With DFT-HSE06, we obtain for Sr2Sc2O5 (Ima2) a magnetic moment per atom of 0.00 Bohr magnetons per atom.
Calculations on monoclinic CuNa4O3 (Cc, #9) (temperature: 300) with DFT-r2SCAN yield a r2SCAN BTE 4ph share of heat-carrying phonon scattering at T = 300 K of 26.2 % and a Λ at κ_cum/κL = 0.5 (r2SCAN phonon BTE, 300 K) of 1.7 nm.
With Boltzmann equation in r2SCAN+rVV10, with P's mass set to 74.9, we obtain for PSe2 (P21) (temperature: 300, mass of: P, mass: 74.9) an average lattice thermal conductivity at 300 K (BTE, r2SCAN) with the atomic mass of one element changed of 0.85 W/m·K, a largest principal value of the r2SCAN BTE lattice thermal conductivity tensor at 300 K with the mass of one element artificially altered of 1.14 W/m·K, a lattice thermal conductivity along the least conductive direction at 300 K (BTE, r2SCAN, one element's atomic mass modified) of 0.64 W/m·K, a ratio of maximum to minimum directional lattice thermal conductivity at 300 K from the Boltzmann transport equation with r2SCAN and an altered atomic mass for one element of 1.78, an isotopically pure average lattice thermal conductivity at 300 K (r2SCAN, BTE, one element's mass changed) of 0.86 W/m·K and a mean fractional linewidth ⟨Γ/ω⟩ at T = 300 K from the phonon BTE (r2SCAN, one element assigned a different mass) of 1.50 %.
With r2SCAN+rVV10, from the optical spectrum, we obtain for monoclinic Ti8C3N4 (C2/m, #12) a Drude plasma frequency of 3.72 eV.
Calculations on MnZn8 (I4/mmm) with r2SCAN, from the optical spectrum yield a Drude plasma frequency of 4.05 eV.
With DFT-r2SCAN, we obtain for tetragonal ordered TiIn0.2Al0.8 (P4/mmm, #123) a second-largest principal plasma energy ħω_p as a fraction of the largest of 1, a solar absorptance of a flat surface of 44 %, a visible light transmission (VLT) at 200 nm film thickness of 0.00 %, a −ε1/ε2 at 555 nm of 0.00, a reflectance (555 nm) of 51 % and a reflectance difference between polarizations at 555 nm of 1 points.
With r2SCAN+U, we obtain for monoclinic V4MnNiO12 (C2, #5) a density ρ of 3.47 g/cm³ and a signed distance to the hull of all other phases (positive above) of 1 meV/atom.
Calculations on tetragonal SnTiSc (P4/nmm, #129) with DFT-r2SCAN yield a maximum local magnetic moment of 0.81 Bohr magnetons, a magnetization of 0.00 T, an absolute spin polarisation at the Fermi level of 0.00 % and a ferromagnetic stabilization energy relative to the lowest competing magnetic order of -4 meV per magnetic atom.
Calculations on trigonal Al2Zn (P-3m1, #164) with anisotropic Eliashberg theory in r2SCAN yield a superconducting transition temperature from anisotropic Eliashberg theory in r2SCAN, including any correction for spin-orbit coupling of 1.0 K.
With the Bethe-Salpeter equation (on r2SCAN's bands, from G0W0's gap), we obtain for K2NiF4-type AlNdCaO4 (I4mm, #107) (remark: 4f levels left out) a calculated optical gap (first bright exciton, based on the G₀W₀ band gap) of 5.73 eV.
Calculations on β-Gd2B4O9 with DFT-r2SCAN yield a bulk modulus B0 of 159 GPa.
Calculations on tetragonal SnHgTl2Te4 (I-42m, #121) with r2SCAN+rVV10 yield a cell volume per atom of 32.5 Å3/atom. In the lab, it shows a volume of 31.54 Å³/atom (175 K, diffraction).
With r2SCAN, with independent particles, we obtain for Nb4GaC2 (Cmcm) an imaginary refractive index k of the film at 365 nm of 2.59 and a real part of the film's complex refractive index at 365 nm of 3.10.
Calculations on rhombohedral ordered Ga0.5Al0.5Sb (R3m, #160) with DFT-HSE06 yield a calculated lowest direct bandgap of 1.00 eV, a calculated SOC-corrected band gap of 0.77 eV, a density ρ of 4.85 g/cm³ and a signed distance to the hull of all other phases (positive above) of 3 meV/atom.
Calculations on rhombohedral AlZnAsTe (R3m, #160) with HSE06+D3 yield a magnetic moment per atom of 0.00 Bohr magnetons per atom.
With DFT-r2SCAN, we obtain for a (111)-oriented surface of orthorhombic InHgNa (Pnma, #62) a work function φ of 3.30 eV.
With DFT-r2SCAN, we obtain for monoclinic RhFe3As8 (P2/m, #10) a bulk modulus B0 of 130 GPa.
Calculations on a (221)-oriented surface of tetragonal Ni4LaAs2 (P42/mnm, #136) with DFT-r2SCAN yield an E_surf of 1.13 J/m².
With r2SCAN+rVV10, we obtain for a (11-20)-oriented surface of rhombohedral ordered CaTe0.25Se0.75 (R3m, #160) an ionization potential of 5.27 eV.
Calculations on Ba3Ge2N2 (P21/m) with r2SCAN+rVV10 yield a cell volume per atom of 25.6 Å3/atom. In the lab, it shows a volume of 25.83 Å³/atom (diffraction).
Calculations on SrBi2Nb2O9 (Cmc21) with r2SCAN+rVV10 yield a density ρ of 7.29 g/cm³, a signed distance to the hull of all other phases (positive above) of -23 meV/atom and an atomisation energy per atom of 5.86 eV atom⁻¹. Measurements on it find a density of 7.275 g/cm³ (from XRD lattice parameters).
Calculations on tetragonal RhHfLa (P4/nmm, #129) with DFT-r2SCAN yield a formation enthalpy of -0.65 eV atom⁻¹.
Calculations on orthorhombic Pt3Y2Ge5 (Cmc21, #36) with linear response in r2SCAN yield a λ of 0.47.
With DFT-r2SCAN, we obtain for C15 V2Zr (Fd-3m, #227) a density ρ of 6.28 g/cm³, a signed distance to the hull of all other phases (positive above) of 63 meV/atom, an atomisation energy per atom of 4.95 eV atom⁻¹ and a density of states at the Fermi level of 1.42 per eV per atom. As measured, V2Zr (Fd-3m) has a density of 6.4 g/cm³.